First-principles data

Task: estimate the LDA result for Mg2GeSiN4 [Pc, #7] (ε_[100] = +2%, uniaxial).
Answer: computed smallest direct gap 3.700 eV

Q: What does PET-OMat-S (machine-learned potential) give for NbSiCSn [Cm, #8]?
A: The volume is 17 Å³/atom.

Task: estimate the PW91 result for a sheet of TiSnS4 (using the ZrSnS4 cell parameters).
Answer: electron affinity 6.4 eV

Task: estimate the LDA+U result for Pb2ZrTiO6 [P4/mcc].
Answer: mean electron mass 0.29 m_e

Task: estimate the PBEsol result for SiC [P63/mmc, #194].
Answer: density of states within about 0.2 eV of the Fermi level 0.121 states/eV per atom and energy relative to the R3m structure 707.5 meV/atom

Q: What does MACE-MPA-0 (machine-learned potential) give for Mg4ZnSe5 [I4/m, #87]?
A: The elastic constant C44 is 41.82 GPa, the Poisson's ratio (Hill average) is 0.238, the longitudinal speed of sound in a polycrystal is 5.095 km/s, the transverse speed of sound in a polycrystal is 2.986 km/s and the elastic Debye temperature is 359.8 K.

Task: estimate the PBEsol result for In2Ge2O7 [Fd-3m] (at 4 GPa) (remark: without LO-TO splitting).
Answer: top optical phonon 803 cm-1

Task: estimate the HSE06 result for cubic Rb2SnI6 (-1.2% (001) biaxial strain).
Answer: computed band gap 0.8 eV

Q: What does rev-vdW-DF2 give for TaW2SnSe3S5 [P3m1, #156] (+2.4% (0001) biaxial strain)?
A: The computed band gap is 0.0 eV.

Task: estimate the revPBE+D3(BJ) result for a sheet of BiSb5Se3Te6 (+1.5% uniaxial strain along a shortest lattice vector).
Answer: computed smallest direct gap 0.915 eV

Q: What does PBE+D3(BJ) give for B4N3As [P-6m2, #187] (using the B4N3P cell parameters)?
A: The mean distance to the nearest neighbour is 1.571 Å and the mean distance from the As site to its 3 nearest neighbours is 1.571 Å.

Task: estimate the PBE result for MnGaGe [P4/nmm, #129] (+0.5% (100) biaxial strain).
Answer: net moment 0.7 μB/atom
Experiment gives unstrained MnGaGe (P4/nmm) a saturation moment per atom of 0.5533 μB (4.2 K, saturation magnetization).

Task: estimate the PBEsol result for InGaTe2 [R-3m, #166].
Answer: energy of formation -0.3 eV/atom

Q: What does SCAN give for CsCl-type AlRu?
A: The volume is 13 Å³/atom.
In the lab, it shows a volume of 13.39 Å³/atom (diffraction).

Q: What does PBEsol give for Ti3Mn3Sn2 [P-6m2, #187] (ε_[0001] = +1%, uniaxial) (remark: doubtful)?
A: The density of states within about 0.2 eV of the Fermi level is 1.331 states/eV per atom, the spin polarisation near the Fermi level is -21.25 % and the largest spin moment on one atom is 2.595 μB.

Task: estimate the PBE result for Sc2Pt3Si2 [Pbam] (+2.25% biaxial strain in the (010) plane).
Answer: density of states within about 0.4 eV of the Fermi level 0.281 states/eV per atom, energy relative to the unstrained cell 14.72 meV/atom and mean in-plane stress, positive in tension 6.088 GPa